| crystal | symmetry | method | incompressibility [GPa] | experiment |
|---|---|---|---|---|
| Fe3Ni | P4/mmm | r²SCAN | 186 | - |
| tetragonal MgScY2 | P4/mmm, No. 123 | r²SCAN | 43 | - |
| NaMn5S8 | P1 | r²SCAN | 37 | - |
| triclinic Mn3P4O14 | P1, No. 1 | r2SCAN+U | 40 | - |
| half-Heusler BiNiMg | - | r²SCAN | 78 | - |
| CdIn4As4Se | R3m | r2SCAN+rVV10 | 59 | - |
| orthorhombic Ga5Pd2La | Immm, No. 71 | r²SCAN | 97 | - |
| tetragonal Ba3Si4 | P42/mnm, No. 136 | r²SCAN | 36 | - |
| tetragonal In2YBa | P4/mmm, No. 123 | r²SCAN | 39 | - |
| orthorhombic SnSr2Se3 | Immm, No. 71 | r2SCAN+rVV10 | 49 | - |
| TaV3Mo4 | Pmmm | r²SCAN | 236 | - |
| UNiAl | P-62m | r²SCAN | 112 | - |
| rhombohedral Zn16MnZr2 | R3m, No. 160 | r²SCAN | 109 | - |
| tetragonal Nb2LaGe2 | I4/mmm, No. 139 | r²SCAN | 118 | - |
| triclinic C6H4BF3N2Se | P-1, No. 2 | r2SCAN+rVV10 | 15 | - |
| tetragonal Zn5Ir3 | I4/mmm, No. 139 | r²SCAN | 195 | - |
| tetragonal Cu8BaP4 | I4/m, No. 87 | r²SCAN | 102 | - |
| hexagonal Sc5Te3 | P63/mcm, No. 193 | r²SCAN | 74 | - |
| orthorhombic perovskite calcium iridate | - | r²SCAN | 194 | bulk modulus 198 GPa (single crystal, single-crystal compression to 8 GPa) |
| hexagonal Al3CoY2 | P63/mmc, No. 194 | r²SCAN | 87 | - |
| Ti2Co2Ir2ZnAl | P-4m2 | r²SCAN | 203 | - |
| Pt3Zn8 | C2/m | r²SCAN | 153 | - |
| rhombohedral Sr6HoScB6O18 | R-3, No. 148 | r²SCAN | 80 | - |
| tetragonal GaAgCa6 | I4/mmm, No. 139 | r²SCAN | 25 | - |
| cubic CuNiP | F-43m, No. 216 | r²SCAN | 164 | - |
| orthorhombic Ir2NiV3 | Cmmm, No. 65 | r²SCAN | 253 | - |
| rhombohedral Sn2CuTeS3 | R-3m, No. 166 | r2SCAN+rVV10 | 49 | - |
| orthorhombic Sc5Sb3 | Pnma, No. 62 | r²SCAN | 78 | - |
| orthorhombic GaKH2 | Cmcm, No. 63 | r²SCAN | 22 | - |
| tetragonal Ag2RuSc3 | P4/mmm, No. 123 | r²SCAN | 103 | - |
| rhombohedral Sc8CTe4S3 | R-3m, No. 166 | r²SCAN | 87 | - |
| cubic Cr4TaSc | F-43m, No. 216 | r²SCAN | 209 | - |